Computed values

1. NbVN2 (space group Pmm2), +0.8% biaxial strain in the (001) plane: AM05 density of states within about 0.2 eV of the Fermi level 0.133 states/eV per atom
2. cobaltosic oxide (space group Fd-3m, no. 227): LDA+U largest spin moment on one atom 2.721 μB [lab value: ordered moment = 3.02 μB (normal spinel, for Co)]
3. Pt2NiCu9 (space group P4/mmm, no. 123), biaxially strained by -3% in the (110) plane, cell otherwise fixed: EAM (force field) energy relative to the unstrained cell 27.30 meV/atom, mean in-plane stress, positive in tension -13.76 GPa
4. Ca6PSbCl6 (space group P4/mmm, no. 123), in the Ca6PAsCl6 lattice: GGA-PBEsol computed band gap 1.68 eV
5. tetragonal perovskite lead(II) titanate, (001) in-plane biaxial strain of -1%: r2SCANh computed smallest direct gap 3.840 eV
6. Li2TaAsO6 (space group P4/m, no. 83): GGA-PBE lowest optical phonon at the zone centre (negative if imaginary) -209.9 cm⁻¹, mean electronic relative permittivity 5.076, long-wavelength refractive index (mean over directions) 2.253
7. ordered Ga0.5Al0.5P0.375As0.625 (space group Pm, no. 6), +1.6% [010] uniaxial strain: GGA-PBEsol hole mass (harmonic mean over directions) 0.230 m_e, energy relative to the unstrained cell 1.984 meV/atom, uniaxial stress, positive in tension 1.811 GPa
8. RhPtAl2 (space group P4/mmm, no. 123): GGA-PBEsol density of states within about 0.2 eV of the Fermi level 0.403 states/eV per atom, mean Fermi velocity 5.833 10⁵ m/s
9. elemental chromium (space group Im-3m, no. 229): r²SCAN density of states within about 0.2 eV of the Fermi level 0.609 states/eV per atom, mean Fermi velocity 5.676 10⁵ m/s, Drude plasma energy (mean over directions) 7.236 eV, resistivity times mean free path, ρλ (mean over directions) 6.047 10⁻¹⁶ Ω m²
10. Mg2ZnO3 (space group P-3m1, no. 164): optB88-vdW volume 9.8 Å³/atom
11. C40 moly disilicide: GGA-PBEsol bulk modulus 222 GPa [lab value: MoSi2 (tetragonal, I4/mmm): bulk modulus = 191.8 GPa (about 95% dense, 5.991 g/cc)]
12. Mo2Ru3Co (space group Cm, no. 8), +0.8% [010] uniaxial strain: GGA-PBE density of states within about 0.2 eV of the Fermi level 1.053 states/eV per atom, energy relative to the unstrained cell 0.864 meV/atom, uniaxial stress, positive in tension 2.518 GPa